[PBE] AlGaAs2 (P4/mmm), (110) surface, 5.4 Å film: theoretical E_gap = 0.0 eV
[PBE+D3(BJ)] BiSbTe3 (C2/m), sheet, 1 layer: theoretical E_gap = 0.9 eV
[PBEsol] (11-20) As1 Bi1 In1 Sb1 surface (R3m), thickness t = 4.1 Å: theoretical E_gap = 0.0 eV
[HSEsol] beta-Sn3N4 (P63/m), (0001) surface, 3.5 Å film: theoretical E_gap = 2.1 eV [expt.: bulk Sn3N4 (γ, spinel, Fd-3m): band gap = 1.6 eV (direct, approximate)]
[HSE06@PBE] SnPt2S3Se3 (Cm), sheet, 2 layers: theoretical E_gap = 1.3 eV
[HSE06@PBE] CuAu-ordered Ga2AsP (P-4m2): theoretical E_gap = 1.8 eV [expt.: GaP0.5As0.5 (alloy, F-43m): band gap = 2.05 eV]
[HSE06@PBE] (11-20) potassium yttrium tetrafluoride surface (R-3m), thickness t = 4.0 Å: theoretical E_gap = 8.6 eV
[HSE06] Al6 As3 P2 Sb1 (P31m): theoretical E_gap = 2.3 eV
[r2SCAN+D3(BJ)] K4 P3 (Cmcm): theoretical E_gap = 0.0 eV
[r²SCAN] (0 1 0) Al1 B2 N3 surface (Cc), thickness t = 4.0 Å: theoretical E_gap = 3.0 eV
[PBE0@PBE] (10-10) wurtzite cadmium telluride surface (P6_3mc), thickness t = 4.0 Å: theoretical E_gap = 3.1 eV [expt.: CdTe (P63mc): band gap = 1.47 eV (film, UV-Vis absorption)]
[WC] (11-20) Ga1 In2 P2 Sb1 surface (P3m1), thickness t = 4.3 Å: theoretical E_gap = 1.5 eV